Task: estimate the HSE06 result for Ni1 O12 Re2 Sr4 in #166.
Answer: computed minimum direct band gap 3.07 eV

Q: What does HSE06 give for Cd1 Hg2 S4 Zn1 in #121?
A: The computed minimum direct band gap is 1.40 eV.

Task: estimate the r2SCAN result for F3 In1 in #167.
Answer: computed minimum direct band gap 5.18 eV
In experiments on it, the band gap is 8.2 eV.

Q: What does HSE06 give for Ge1 Li2 O4 Zn1 in #7?
A: The computed minimum direct band gap is 5.09 eV and the computed energy gap including spin-orbit interaction is 5.09 eV.

Q: What does HSE06 give for Bi2 Br1 Lu1 O4 in #123?
A: The computed minimum direct band gap is 2.83 eV.

Q: What does HSE06 give for As2 Ca1 P1 in #2?
A: The computed minimum direct band gap is 0.17 eV.

Task: estimate the HSE06 result for M-ErTaO4 (remark: 4f levels left out).
Answer: computed minimum direct band gap 5.91 eV

Task: estimate the HSE06 result for Cd4 Hg1 Te5 in #160.
Answer: computed minimum direct band gap 1.03 eV
In the lab, Cd4 Hg1 Te5 (alloy, F-43m) shows a band gap of 1.05 eV (300 K, optical transmission).